First-principles data

| Formula | Space group | Case | measured | Method | Remark | Result |
|---|---|---|---|---|---|---|
| Ru4GeSi3 | R3 | - | - | DFT-PBE | - | a-axis length 6.724 Å; c 8.348 Å; density 8.551 g cm⁻³; nearest-neighbor distance averaged over all atoms 2.411 Å; minimum distance from Si to its nearest neighbors 2.402 Å; largest Si–ligand distance in the first coordination shell 3.003 Å |
| strontium hafnium titanium oxide Sr2HfTiO6 | I4/m | - | - | DFT-PBEsol | - | V/N 12.7 Å³ per atom |
| hexagonal tungsten mononitride | P-6m2 | +2.4% biaxial strain parallel to (0001) | - | optB88-vdW | - | computed energy gap 0.00 eV |
| V3Ti2Ge3 | P63/mcm | - | - | PET-OMat-S (machine-learned potential) | - | formation energy -0.40 eV/atom |
| LuH2Cl | P6/mmm | - | - | PET-OMAD-S (machine-learned potential) | - | c44 3.41 GPa; Poisson's ratio (Hill) 0.329 |
| cubic aluminum monophosphide | - | [110] axis strained by +3.6%, remaining dimensions unchanged | unstrained AlP (zincblende, F-43m): band gap 2.43 eV (300 K, indirect) | HSE06@PBE | - | computed energy gap 2.18 eV |
| magnesium metaniobate (MgNb2O6) | P4_2/mnm | - | MgNb2O6 (Pbcn): volume 11.31 Å³/atom (diffraction) | MACE-MPA-0 (machine-learned potential) | - | V/N 11.9 Å³ per atom |
| hcp elemental rhodium | P6_3/mmc | - | - | DFT-r2SCAN | doubtful | mean Fermi speed 3.916 10⁵ m/s |
| barium hafnium tin oxide Ba3HfSn2O9 | P4/mmm | -1% biaxial strain parallel to (001) | - | HSE06@PBE | - | computed energy gap 3.26 eV |
| Be4Se3S | P-43m | -2% biaxial strain parallel to (111) | - | GW (G₀W₀@PBE) | - | computed smallest direct gap 3.514 eV |
| 1T'-molybdenum(IV) telluride | - | +1% strain applied along the [010] axis | MoTe2 (P21/m): band gap 0.01 eV (film, 1 layer, Arrhenius fit of resistance near charge neutrality) | rev-vdW-DF2 | - | computed energy gap 0.00 eV |
| AlGa3P4 | P-43m | -1.5% biaxial strain in the (001) plane | - | PET-OMAD-S (machine-learned potential) | without LO-TO splitting | maximum zone-center phonon frequency (no LO-TO splitting) 431 1/cm |
| Ta-Zn compound TaZn2 | Fd-3m | +0.5% strain applied along the [111] axis | - | LDA (VWN) | - | density of states at the Fermi energy 0.391 states/eV per atom |
| TiWO5 | Pmc21 | - | - | PBE+U | - | computed smallest direct gap 2.196 eV |
| Mo2S3Se | P3m1 | [0001] axis strained by -3%, remaining dimensions unchanged | - | GLLB-SC | - | directionally averaged hole effective mass (harmonic mean) 0.659 m_e |
| Ag-Co-Cu-Bi compound AgCoCuBi | P3m1 | - | - | RPBE | - | electronic density of states near the Fermi level (within about 0.2 eV) 0.784 states/eV per atom; mean Fermi speed 2.563 10⁵ m/s; DOS spin polarization near EF -35.37 %; largest on-site spin moment 1.038 μ_B |
| rhombohedral ferric fluoride | R-3c | [11-20], [1-100] shear strain component = +2.25% | - | MACE-MPA-0 (machine-learned potential) | - | E(ε) − E(0) 1.070 meV atom⁻¹; shear stress 1.054 GPa |
| thallium chromium tungsten oxide TlCrW2O8 | P-3m1 | - | - | PBE+U | - | a-axis length 5.798 Å; c 7.634 Å |
| strontium titanium tin oxide Sr2TiSnO6 | Fm-3m | - | - | DFT-PBE | - | min. optical phonon freq. at Γ (imag. as negative) -130.1 1/cm; ⟨ε∞⟩ 4.945; direction-averaged n(0) 2.224; optical birefringence (extraordinary minus ordinary) 0.000 |
| SnGe5 | C2/m | -1% biaxial strain in the (001) plane | - | DFT-PBE | - | E(ε) − E(0) 1.944 meV atom⁻¹; mean in-plane stress σ∥ (positive = tensile) -1.077 GPa |
| Co-Ag-Cu-Al compound CoAgCuAl | I-4m2 | +2% biaxial strain parallel to (001) | - | DFT-PBEsol | - | electronic density of states near the Fermi level (within about 0.4 eV) 0.868 states/eV per atom; largest on-site spin moment 1.013 μ_B; E(ε) − E(0) 2.923 meV atom⁻¹; mean in-plane stress σ∥ (positive = tensile) 1.774 GPa |
| strontium hafnium tin oxide Sr2HfSnO6 | I4/m | - | - | RPBE | - | electron band mass 0.39 m_e |
| tungsten molybdenum nitride WMoN2 | P3m1 | +2% biaxial strain parallel to (0001) | - | DFT-PBE | doubtful | E(ε) − E(0) 14.54 meV atom⁻¹ |
| HfSn2Se6 | - | sheet, +1.5% biaxial strain in its plane | - | revPBE | - | computed smallest direct gap 0.890 eV |
| Ge2TeSe | - | 2D slab | - | HSE06@PBE | - | ionization potential 4.51 eV |
| Cu2Sb2Se5 | - | 2D slab, in-plane εxx = εyy = -2% | - | vdW-DF-cx | - | workfunction 4.92 eV |
| α-stannous telluride | - | - | SnTe (Fm-3m): Poisson's ratio 0.267 (isotropic average of measured elastic constants), longitudinal speed of sound 3005 m/s, transverse speed of sound 1838 m/s; SnTe (NaCl structure, Fm-3m): Debye temperature 170.5 K (from elastic constants, from room-temperature elastic constants) | PET-OMat-S (machine-learned potential) | - | c44 23.34 GPa; Poisson's ratio (Hill) 0.253; longitudinal sound velocity vl (polycrystalline) 2.748 km s⁻¹; transverse elastic wave velocity in the polycrystal 1.580 km s⁻¹; ΘD (elastic) 162.5 K |
| Y-Zr-Fe compound YZrFe4 | F-43m | - | - | DFT (LDA) | doubtful: it includes the strain energy of another functional's geometry | formation energy -0.21 eV/atom |
| indium gold phosphide In4Au3P7 | R3m | - | - | PET-MAD-S 1.6 (machine-learned potential) | without LO-TO splitting | maximum zone-center phonon frequency (no LO-TO splitting) 329 1/cm |
| rubidium potassium dysprosium sulfide RbKDy2S4 | C2/m | - | - | DFT-PBE | - | V/N 27.1 Å³ per atom |
| zinc tin telluride Zn3SnTe4 | P4/mmm | - | - | DFT-PBE | - | electronic density of states near the Fermi level (within about 0.2 eV) 0.329 states/eV per atom |
| yttrium scandium indium nitride Y2ScInN4 | R3m | -1.5% biaxial strain parallel to (0001) | - | DFT-PBEsol | - | directionally averaged hole effective mass (harmonic mean) 0.417 m_e; E(ε) − E(0) 7.677 meV atom⁻¹; mean in-plane stress σ∥ (positive = tensile) -6.326 GPa |